formula  symmetry  system  theory  remark  result  measured
Pd3Pt2  I4/mmm, tetragonal  -  DFT (PBEsol)  -  K0 240 GPa  -
Fe5In3Si2  Cmcm  -  r2SCAN meta-GGA  -  magnetization M 0.0 Bohr magnetons per atom  -
ZrTe3  P2_1/m, monoclinic  -  r2SCAN+D4  -  E_form -0.8 eV atom⁻¹  -
AgCdAlTe3  I-42d, tetragonal  (103)-oriented surface  r2SCAN+rVV10  may be polar  surface energy σ 0.5 J/m²  -
NaNi5Ge3  Cmcm, orthorhombic  (001)-oriented surface  RPBE  -  RPBE-calculated hydrogen adsorption energy ΔE_H* -0.56 eV; RPBE-calculated chlorine adsorption energy ΔE_Cl* -1.28 eV; DFT-RPBE ΔΔE_ads(H − Cl) 0.72 eV  -
Zn2OS  I-42d  start: r²SCAN  G₀W₀@r2SCAN  -  G0W0-corrected r2SCAN minimum direct band gap 2.84 eV; ΔEg (direct minus fundamental, G0W0 from r²SCAN) 0.00 eV  -
Na4Ni5O10  P-1  (10-3) surface  r2SCAN+U+rVV10  -  surface energy σ 0.9 J/m²  -
(NH3OH)2C4O4N10·H2O  P-1, triclinic  -  r2SCAN+rVV10  -  ρ_calc 1.86 g/cm^3; E_compound − E_competing phases 495 meV/atom; crystal binding energy relative to isolated atoms 4.16 eV atom⁻¹  -
Ag16Ga7B8AsS32  I-4, tetragonal  (102)-oriented surface  r2SCAN meta-GGA  -  surface energy σ 0.3 J/m²  -
Cs2NaVO4  P2_1/m, monoclinic  -  r2SCAN meta-GGA  -  calculated bandgap 4.4 eV  -
NiRh3Cd2  R-3m, rhombohedral  -  r2SCAN meta-GGA  -  r2SCAN adsorption energy of H relative to that of CO 1.55 eV  -
Zr5Ga2C3  R-3m, rhombohedral  O interstitial (O_i)  DFT (PBEsol)  -  binding energy of a single interstitial O atom 3.59 eV; ΔV_rel(O_i) 6.6 Å^3; change in the cell's net magnetic moment due to a single oxygen interstitial 0.00 Bohr magnetons  -
MgAu2F8  P2_1/c, monoclinic  -  HSE06 hybrid DFT  -  calculated Eg (direct) 4.15 eV  -
Sr2ScSbO6  P21/c  -  TASK  -  calculated offset of the lowest direct gap above the band gap from the TASK meta-GGA 0.00 eV  -
AgHg2GaSe4  I-42m, tetragonal  -  r2SCAN meta-GGA  -  V/N 27 Å3/atom  -
SrAlTaO5  C2/c, monoclinic  -  G0W0 with spin-orbit coupling  -  calculated bandgap 6.2 eV  -
SrCaAl4  F-43m  (331) surface  r2SCAN meta-GGA  -  surface energy σ 0.9 J/m²  -
BaMn2O4  Pbcm, orthorhombic  -  r2SCAN+rVV10  -  V/N 13 Å3/atom  -
N2SeS2O2  C2/c, monoclinic  substitutional C on the N site (C_N)  the study of a defect (r2SCAN+rVV10, against HSE06's band edges)  -  defect formation energy E_f (EF at midgap, most favorable chemical potentials) 3.17 eV  -
InGa4Sb5  R3m, rhombohedral  substitutional Zn on the In site (Zn_In)  a hydrogen-like model (on r2SCAN+rVV10's band mass)  a hydrogen-like estimate  EA − EV 0.02 eV; deepest defect level measured from the nearest band edge 0.02 eV  -
Hg7Cd24AuTe32  P-42m, tetragonal  -  r2SCAN+rVV10  -  ρ_calc 6.31 g/cm^3; E_compound − E_competing phases 18 meV/atom; crystal binding energy relative to isolated atoms 2.30 eV atom⁻¹; N(EF) 0.21 per eV per atom  -
Sc3Ni2Si3  Cmcm  -  r2SCAN+rVV10  -  ρ_calc 4.51 g/cm^3; E_compound − E_competing phases -3 meV/atom; crystal binding energy relative to isolated atoms 5.52 eV atom⁻¹; N(EF) 0.31 per eV per atom  -
FePt  R-3m  -  r2SCAN meta-GGA  -  E_form -0.2 eV atom⁻¹  FePt (P4/mmm): formation enthalpy = -45.9 kJ/mol (give or take 0.02)
ZrVO4  I4_1/a, tetragonal  -  r2SCAN+U  the magnetic order is undecided  maximum magnetic moment on an individual atom 0.76 Bohr magnetons; μ0M 0.18 T; energy by which FM order is favored over the best competing order 1 meV per magnetic atom  -